DFT (LDA) run on Sc2O in I41/amd, compare: mixture finished: volume in the local-density approximation = 14.61 A^3/atom, LDA formation energy = -2.296 eV per atom
DFT (LDA) run on Cr5S8 in C2/m, no. 12, compare: elements finished: volume in the local-density approximation = 14.15 A^3/atom, LDA formation energy = -0.790 eV per atom, highest LDA on-site magnetic moment = 1.80 μB
DFT (LDA) run on D03-ordered Fe3Al, compare: structure finished: volume in the local-density approximation = 10.83 A^3/atom, LDA formation energy = -0.095 eV per atom, highest LDA on-site magnetic moment = 2.15 μB [experiment: formation enthalpy -78 kJ/mol (assessed experimental data)]
DFT (LDA) run on La2ZnNiO6 in R-3, no. 148, compare: mixture finished: volume in the local-density approximation = 10.96 A^3/atom, LDA formation energy = -2.610 eV per atom
DFT (LDA) run on Ta6RhAu in Pm-3, compare: elements finished: volume in the local-density approximation = 16.63 A^3/atom, LDA formation energy = -0.211 eV per atom
DFT (LDA) run on Fe3NiAs4 in Pm, compare: elements finished: volume in the local-density approximation = 12.62 A^3/atom, LDA formation energy = -0.334 eV per atom, highest LDA on-site magnetic moment = 0.00 μB
DFT (LDA) run on TiNi4P2 in P4_2/mnm, no. 136, compare: elements finished: volume in the local-density approximation = 11.09 A^3/atom, LDA formation energy = -0.811 eV per atom, highest LDA on-site magnetic moment = 0.00 μB
DFT (LDA) run on NaCl-type ScS, compare: structure finished: volume in the local-density approximation = 16.56 A^3/atom, LDA formation energy = -2.104 eV per atom [experiment: volume 17.23 Å³/atom (diffraction), formation enthalpy -413 kJ/mol (powder, 298 K, mass-loss Knudsen effusion)]